First-principles data

TaVMo8Si6 [C2], neutral vacant Si site (Va_Si) (next to 8 Mo and 2 Si), supercell size: 32 atoms / DFT (r2SCAN) / average outward movement of the atoms coordinating the defect site: -0.026 Å / maximum host-atom displacement: 0.105 Å
MgPdGa [P-62m], (10-10) surface, 21.3 Å film / SOGGA / near-Fermi-level density of states (DOS, window half-width ≈ 0.2 eV): 0.358 states/eV per atom
TiCo3 [I4/mmm] / TASK (remark: doubtful) / computed energy gap: 0.00 eV
Cu4Sn3Bi [Pmm2], Sb incorporated on the Bi sublattice (Sb_Bi), on 1 of 4 sublattice sites / HSEsol / near-Fermi-level density of states (DOS, window half-width ≈ 0.4 eV): 0.305 states/eV per atom
CsMnBr3 [P6_3/mmc], neutral vacant Cs site (Va_Cs), supercell size: 30 atoms / DFT (r2SCAN) (remark: not the ground state) / average outward movement of the atoms coordinating the defect site: 0.043 Å / maximum host-atom displacement: 0.058 Å
Cu11Ga3 [Pm], Cd incorporated on the Ga sublattice (Cd_Ga) (site 1 of 2), on 1 of 6 sublattice sites / r2SCAN+D3(BJ) / substitutional energy: 0.80 eV
Sr3V2O8 [R-3m] / DFT-PBEsol / mean atomic volume: 13.8 Å³ per atom [expt.: volume 14.10 Å³/atom (diffraction)]
NaAg3TiTe4 [P-43m] / N12-SX / computed largest eigenvalue gap in the neighborhood of the Fermi level: 1.832 eV / computed ε(lowest unoccupied) − ε(highest occupied): 1.832 eV
RbLi2InCl6 [R-3], neutral In self-interstitial (In_i), 30-atom cell, chemical potentials of the pure elements / hybrid DFT (HSE06) / defect formation energy: 1.49 eV
Mn2PtPd [Pmmm], (110) slab, slab thickness = 6.6 Å / DFT-PBEsol (remark: not the ground state) / near-Fermi-level density of states (DOS, window half-width ≈ 0.2 eV): 0.523 states/eV per atom / spin polarization P close to the Fermi level: -28.89 %
In2Sb4O8BrCl [I4/mmm] / HSE12 / strong-absorption onset (α = 10 μm⁻¹): 4.039 eV / optical reflectivity at a wavelength of 589 nm: 16.63 % / index of refraction at 589 nm: 2.377 / optical constant k at λ = 589 nm: 0.000 / index of refraction at 193 nm: 3.036 / optical constant k at λ = 193 nm: 1.534
V6IrNi [Pm-3], Mn incorporated on the Ir sublattice (Mn_Ir), on 1 of 4 sublattice sites / DFT-PBEsol / near-Fermi-level density of states (DOS, window half-width ≈ 0.4 eV): 0.976 states/eV per atom
PtSe2 [R-3m], W incorporated on the Pt sublattice (W_Pt), on 1 of 8 sublattice sites / rVV10 / near-Fermi-level density of states (DOS, window half-width ≈ 0.4 eV): 0.310 states/eV per atom
TiFeCuAl [F-43m], (110) slab, slab thickness = 4.1 Å / EAM (force field) / γ_surf: 1.46 J/m^2
Y3Zn11 [C2/m], neutral Y self-interstitial (Y_i), supercell size: 28 atoms / MS-B86bl / near-Fermi-level density of states (DOS, window half-width ≈ 0.4 eV): 0.403 states/eV per atom
WTe2, Se substituting for Te in a sheet, 12.5% Se / TPSS (remark: doubtful) / ionization energy: 4.86 eV
RuBiAs [P2_1/c], (001) slab, slab thickness = 9.0 Å / hybrid DFT (HSE06) (remark: doubtful: it includes the strain energy of another functional's geometry) / γ_surf: 0.98 J/m^2
Sn7Ge7Si2 [P3m1], neutral vacant Ge site (Va_Ge) (site 3 of 7), 48-atom cell, chemical potentials of the pure elements / MACE-MPA-0 (machine-learned potential) / defect formation energy: 0.99 eV
Hg2MgBe2Se3Te2 [Cm] / DFT-PBEsol / B0: 52 GPa
Pd2In3 [P-3m1], Ta incorporated on the Pd sublattice (Ta_Pd), on 1 of 12 sublattice sites / DFT (r2SCAN) / cell parameter a: 4.589 Å / unit cell dimension c: 5.552 Å / average bond length at the dopant site (11 nearest neighbors): 2.915 Å / change in average atomic volume: 1.530 %
HfZrB4 [P6/mmm], (11-20) slab, slab thickness = 4.7 Å / DFT-PBEsol / work function φ: 4.13 eV
SrTeO4, film, in (100) orientation,, ~8 Å thick / hybrid DFT (HSE06) / E_vac − E_CBM: 4.70 eV
V5Se2S2 [C2/m], neutral vanadium-on-Se antisite defect, 27-atom cell, chemical potentials of the pure elements / PET-OMat-S (machine-learned potential) / defect formation energy: 2.91 eV
LiScPdSn [F-43m], (110) slab, slab thickness = 4.6 Å / hybrid DFT (HSE06) / computed minimum direct band gap: 0.352 eV